{"compound": "La₃LuO₆", "space_group": "P3m1, No. 156", "method": "PBEsol", "volume [Å^3/atom]": 15.1}
{"compound": "CdMgSeTe", "space_group": "I2₁2₁2₁, No. 24", "method": "r2SCAN", "computed direct band gap [eV]": 1.812}
{"compound": "Mg₂S₃Se", "space_group": "Pm, No. 6", "method": "r2SCAN+D4", "remark": "doubtful: it includes the strain energy of another functional's geometry", "enthalpy of mixing ΔH_mix from the R3̄m end members MgSe₂ and MgS₂ [meV/atom]": 15.83}
{"compound": "CdSeTeZn", "space_group": "Pmm2, No. 25", "system": "+3% biaxial strain in the (001) plane", "method": "r2SCAN", "volume [Å^3/atom]": 29.2}
{"compound": "AlB2P2As", "space_group": "I-4m2", "system": "+3% biaxial strain in the (100) plane, other dimensions held", "method": "r2SCAN+D4", "strain-induced change in total energy [meV/atom]": 26.48, "direction-averaged in-plane stress σip (positive for tension) [GPa]": 8.943}
{"compound": "GaAl6Sb3As4", "space_group": "C2/m", "method": "PBEsol", "average Sb-site bond length (6 nearest neighbors) [Å]": 2.878}
{"compound": "AlAs₄Ga₂In", "space_group": "R3m, No. 160", "method": "PBEsol", "E_form [eV atom⁻¹]": -0.29}
{"compound": "AsCa₂SiZn₂", "space_group": "P6̄m2, No. 187", "method": "PBEsol", "remark": "without LO-TO splitting", "highest optical phonon frequency at Γ [cm^-1]": 334}
{"compound": "CoFe₃Mn₂", "space_group": "P4/mmm, No. 123", "system": "at 5 GPa", "method": "MEAM (force field)", "remark": "without LO-TO splitting", "highest optical phonon frequency at Γ [cm^-1]": 279}
{"compound": "BiIn₂Ni₄SbTi₄", "space_group": "I4̄, No. 82", "method": "r2SCAN+SOC", "computed direct band gap [eV]": 0.495}
{"compound": "Br₃FNa₄", "space_group": "Pm3̄m, No. 221", "method": "SCAN+rVV10", "CBM effective mass [m_e]": 0.38}
{"compound": "BaBiK", "space_group": "F4̄3m, No. 216", "method": "AM05", "optical birefringence (extraordinary minus ordinary)": 0.000}
{"compound": "Al5P4Sb", "space_group": "Cm", "system": "on the lattice of Ga5P4Sb", "method": "HSE06", "mean nearest-neighbour (NN) spacing [Å]": 2.391, "average Al-site bond length (4 nearest neighbors) [Å]": 2.426}
{"compound": "Pd₂Ta₅", "space_group": "I4/mmm, No. 139", "system": "+1.6% biaxial strain in the (001) plane", "method": "PBEsol", "frequency of the lowest Γ-point optical mode (negative values denote imaginary frequencies) [cm^-1]": 66.14}
{"compound": "MnZn₅", "space_group": "Cmmm, No. 65", "method": "HSE06", "K0 [GPa]": 64}
{"compound": "Ga₄NPSb₂", "space_group": "Pmm2, No. 25", "method": "PBEsol", "volume [Å^3/atom]": 21.3}
{"compound": "AlO₃Y", "space_group": "P2₁/m, No. 11", "method": "HSE06", "frequency of the lowest Γ-point optical mode (negative values denote imaginary frequencies) [cm^-1]": 94.51}
{"compound": "ZnHg3Se4", "space_group": "Amm2", "method": "PET-OMAD-S (machine-learned potential)", "remark": "without LO-TO splitting", "highest optical phonon frequency at Γ [cm^-1]": 195}
{"compound": "Ni₂RhSc₃", "space_group": "P4/mmm, No. 123", "method": "r2SCAN", "ρλ along the c-axis [10⁻¹⁶ Ω m²]": 8.520}
{"compound": "Mg₂Se₃TeZn₂", "space_group": "Pm, No. 6", "method": "mBJ", "CBM effective mass [m_e]": 0.22}
{"compound": "Ba₂Cl₃I", "space_group": "Cm, No. 8", "method": "LDA", "remark": "doubtful: it includes the strain energy of another functional's geometry", "E_form [eV atom⁻¹]": -2.57}
{"compound": "CeNi2B2C", "space_group": "I4/mmm", "method": "r2SCAN", "remark": "without LO-TO splitting", "highest optical phonon frequency at Γ [cm^-1]": 1255}
{"compound": "BCu₃Mg", "space_group": "P6₃/mmc, No. 194", "method": "PBEsol", "E_form [eV atom⁻¹]": 0.07}
{"compound": "zinc-blende InSb", "space_group": "F-43m", "system": "-2% uniaxial strain along [110]", "method": "HSE06", "remark": "doubtful: the k-mesh, or the interpolation on it, may be too coarse", "volume [Å^3/atom]": 34.6, "experiment": "unstrained InSb (F-43m): volume = 33.85 Å³/atom (diffraction)"}